First-principles data

Within DFT-PBEsol, ordered CuIn0.5Ga0.5S2 (space group I-4) is found to have a V/N of 19.5 Å3/atom. MgZnSi (space group P-62m) was studied in DFT-HSE06, where its V/N equals 16.9 Å3/atom. Within DFT-PBEsol, Rb4HCl2Br (space group P2/m) (+1% uniaxial strain along [100]) is found to have a V/N of 35.0 Å3/atom. Within r2SCAN+rVV10, WSTe (space group P-3m1) is found to have a V/N of 21.7 Å3/atom. Within DFT-r2SCAN, the Pd-Al compound PdAl (space group Pmmn) is found to have a V/N of 14.7 Å3/atom. In3V2NiSe6 (indium vanadium nickel selenide) (space group P-62m) was studied in DFT-PBEsol, where its V/N equals 21.4 Å3/atom. Rb2Cu2HfS4 (rubidium copper hafnium sulfide) (space group C222) (+1.5% [001] uniaxial strain) was studied in DFT-HSE06, where its V/N equals 25.2 Å3/atom. Within DFT-PBEsol, Mg3Te2Se (space group Immm) is found to have a V/N of 23.9 Å3/atom. Within PET-OMat-S (machine-learned potential), the Ti-Mo-Ru compound TiMo2Ru (space group F-43m) (9 GPa) is found to have a V/N of 14.6 Å3/atom. L12 Fe3Ga (space group Pm-3m) was studied in optB86b-vdW, where its V/N equals 11.9 Å3/atom. As measured, it has a volume of 12.67 Å³/atom (diffraction). Hf2Ge (space group I4/mcm) (-3% biaxial strain in the (001) plane) was studied in DFT-PBEsol, where its V/N equals 18.1 Å3/atom. ordered HgTe0.5S0.5 (space group P-4m2) was studied in DFT-r2SCAN, where its V/N equals 30.7 Å3/atom.